At the r2SCAN+rVV10 level, Zr₂Pb₂C (space group P3̄m1, no. 164) (remark: the magnetic order is undecided) shows a largest atomic moment of 0.04 μB, a magnetisation of 0.04 T, a size of the spin polarisation at Fermi level of 38 % and a lead of parallel spins over the best other order of 2 meV per magnetic atom.

According to r2SCAN+U, MnBr₂ (space group P3̄m1, no. 164) has a largest atomic moment of 4.58 μB, a magnetisation of 0.00 T and a lead of parallel spins over the best other order of -1 meV per magnetic atom. In experiments on MnBr2 (P-3m1), the ordered moment is 5 μB (CdI2 type, for Mn).

At the DFT (r2SCAN) level, Ca₂Fe₂N₃ (space group C2/m, no. 12) shows a largest atomic moment of 2.84 μB, a magnetisation of 0.00 T and a lead of parallel spins over the best other order of -519 meV per magnetic atom.

According to DFT (r2SCAN), Ra₂PtGa (space group R3m, no. 160) has a largest atomic moment of 0.03 μB, a magnetisation of 0.03 T and a size of the spin polarisation at Fermi level of 15 %.

According to r2SCAN+U+rVV10, Cs2MnBr6 (space group Fm-3m) has a largest atomic moment of 3.57 μB, a magnetisation of 0.00 T and a lead of parallel spins over the best other order of -5 meV per magnetic atom.

According to DFT (r2SCAN), MoMnPt2 (space group P4/mmm) has a largest atomic moment of 4.01 μB, a magnetisation of 0.00 T, a size of the spin polarisation at Fermi level of 0.0 % and a lead of parallel spins over the best other order of -77 meV per magnetic atom.

According to DFT (r2SCAN), Co₃RhN (space group Pm3̄m, no. 221) has a largest atomic moment of 1.79 μB, a magnetisation of 1.44 T, a size of the spin polarisation at Fermi level of 85 % and a lead of parallel spins over the best other order of 86 meV per magnetic atom.

According to r2SCAN+rVV10, KCo₂Se₂ (space group I4/mmm, no. 139) (remark: the magnetic order is undecided) has a largest atomic moment of 2.21 μB, a magnetisation of 0.00 T, a size of the spin polarisation at Fermi level of 0.0 % and a lead of parallel spins over the best other order of -2 meV per magnetic atom. In experiments on it, the ordered moment is 0.72 μB (single crystal, for Co, SQUID-VSM magnetisation).